Calculated properties

crystal	space group	system	experiment	method	remark	result
TaNb4CN4	P3m1	-	-	GGA-PBEsol	-	bulk modulus 331 GPa
CsNaCdO2	C2/m	-	-	GGA-PBEsol	doubtful	static dielectric constant κ 14
CaCl₆GeNa₂	R3	-0.75% (0001) biaxial strain	-	r²SCAN	-	strain-induced change in total energy 0.340 meV atom⁻¹; average in-plane stress (tensile positive) -0.284 GPa
Ca3MgPSbI2	Pm	-	-	HSE	-	computed VBM–CBM gap 1.3 eV
AgAlTe2	P-4m2	-	AgAlTe2 (I-42d): band gap 2.27 eV (300 K, room-temperature measurement quoted from Tell et al.)	HSE	-	computed lowest direct band-gap energy E_dir 1.433 eV
AlN	R3m	-	AlN (wurtzite, P63mc): band gap 6.02 eV (298 K)	r2SCAN+D3(BJ)	-	computed VBM–CBM gap 4.5 eV
CGe₇	Pm	-	-	MACE-MPA-0 (machine-learned potential)	-	cell volume per atom 20 Å³ per atom
Na2InRhCl6	R3	on the lattice of Na2LiRhCl6	-	DD-r2SCANH	-	largest single-site spin moment (m_max) 1.730 Bohr magnetons
MoO₂S₂Tl₂	C2/c	lattice fixed to that of K₂MoO₂S₂	-	r²SCAN	-	frequency of the lowest Γ-point optical mode (negative values denote imaginary frequencies) 22.25 cm^-1
TiSn3S6Te2	P3m1	-4.5% uniaxial strain along [11-20]	-	mTASK	-	DOS within ~0.4 eV of EF 0.205 states/eV per atom
AsGaIn₅PSb₄	Cm	+0.5% uniaxial strain parallel to [100]	-	GGA-PBEsol	-	strain-induced change in total energy 0.113 meV atom⁻¹; uniaxial stress σ (positive in tension) 0.236 GPa
F₆LiRbZn	P312	+0.75% uniaxial strain parallel to [0001]	-	r²SCAN	-	strain-induced change in total energy 0.084 meV atom⁻¹; uniaxial stress σ (positive in tension) 0.241 GPa
GaLa₄Mg₃	R-3m	P = 1 GPa	-	PET-OMAD-S (machine-learned potential)	-	cell volume per atom 28 Å³ per atom
AgGaSeTe	I2₁2₁2₁	lattice fixed to that of AgAlSeTe	-	TPSSh	-	computed VBM–CBM gap 1.1 eV
AlCa₂Sr	P4mm	-	-	PET-OMAD-S (machine-learned potential)	-	cell volume per atom 35 Å³ per atom
Ag₂Br₃Cl₂Cs₃	I4/mmm	+2% strain along [110], no Poisson relaxation	-	rev-vdW-DF2	-	computed VBM–CBM gap 2.0 eV
MgMnSn	P4/nmm	-	-	HSE	-	computed VBM–CBM gap 0.0 eV
AlGaNP	P-4m2	-	-	HSE	doubtful: it includes the strain energy of another functional's geometry	formation energy -0.6 eV atom⁻¹
O₅SSbScZn₂	P1	-	-	MACE-MPA-0 (machine-learned potential)	-	Voigt–Reuss–Hill shear modulus 58.29 GPa; polycrystalline Young's modulus (Hill) 153.4 GPa; frequency of the highest optical mode at Γ in the computed cell 628.9 cm^-1; mixing energy relative to ScZn₂SbO₆ and ScZn₂SbS₆ in the R3 structure 42.65 meV atom⁻¹; Voigt-Reuss-Hill Poisson ratio ν_VRH 0.316; polycrystalline longitudinal sound velocity 6.390 km s⁻¹
Mo5W	P4/mmm	-	-	PET-OMat-S (machine-learned potential)	-	formation energy 0.0 eV atom⁻¹
AgLiNaSb	F-43m	-	-	PBEsol+D3(BJ)	-	computed VBM–CBM gap 0.2 eV
Cu₂O₃	Fdd2	lattice fixed to that of Ag₂O₃	-	AK13	-	computed VBM–CBM gap 0.3 eV
Ta2MoZn	P4/mmm	-	-	HSEsol	-	computed VBM–CBM gap 0.0 eV
CdAl2	Fm-3m	-	-	PET-OMat-S (machine-learned potential)	-	formation energy 0.3 eV atom⁻¹
GeLiP	P3m1	-	-	r2SCAN-L	-	direction-averaged hole mass mh (harmonic mean) 0.558 m_0
ordered Mg₀.₄Hg₀.₂Zn₀.₄Te	R3m	P = 2 GPa	-	GGA-PBEsol	-	cell volume per atom 30 Å³ per atom
Al₄Sn	I4/m	-	-	DFT-LDA	-	DOS within ~0.2 eV of EF 0.431 states/eV per atom
CdCu₂SSeSiTe₂	Cm	[100]–[010] shear strain: +2.4%	-	AM05	-	strain-induced change in total energy 0.623 meV atom⁻¹; shear component of the stress tensor 0.345 GPa
Cu3Au-type CdPt₃	-	-	-	GGA-PBEsol	-	cell volume per atom 16 Å³ per atom
27R-SiC	R3m	-	volume 10.34 Å³/atom (27-layer polytype, diffraction)	HSE	-	cell volume per atom 10 Å³ per atom
ordered Hg₀.₅Cd₀.₅S₀.₅Te₀.₅	R3m	-	-	r²SCAN	-	formation energy -0.4 eV atom⁻¹
AgPdZr₄	P4/mmm	-	-	SOGGA	-	formation energy -0.3 eV atom⁻¹